Simulation summary

Zr3SnO8 [P1] / r²SCAN / shear modulus 86 GPa / Young's modulus 226 GPa
RbNa2YI6 [R3] / r2SCAN+rVV10 / shear modulus 5 GPa / Young's modulus 14 GPa
CaNi4B [P6/mmm] / r²SCAN / shear modulus 67 GPa / Young's modulus 174 GPa
Sn4S5 [I4/m] / r²SCAN / shear modulus 21 GPa / Young's modulus 55 GPa
Mg3SiO4F2 [Pnma] / r²SCAN / shear modulus 73 GPa / Young's modulus 183 GPa
tetragonal diplatinum silicide / r²SCAN / shear modulus 76 GPa / Young's modulus 205 GPa
barium manganate(V) [R-3m] / r²SCAN / shear modulus 35 GPa / Young's modulus 91 GPa
RhPt3 [I4/mmm] / r²SCAN / shear modulus 90 GPa / Young's modulus 242 GPa [experiment: RhPt3 (alloy, Fm-3m): Young's modulus = 201.3 GPa (compiled from Darling)]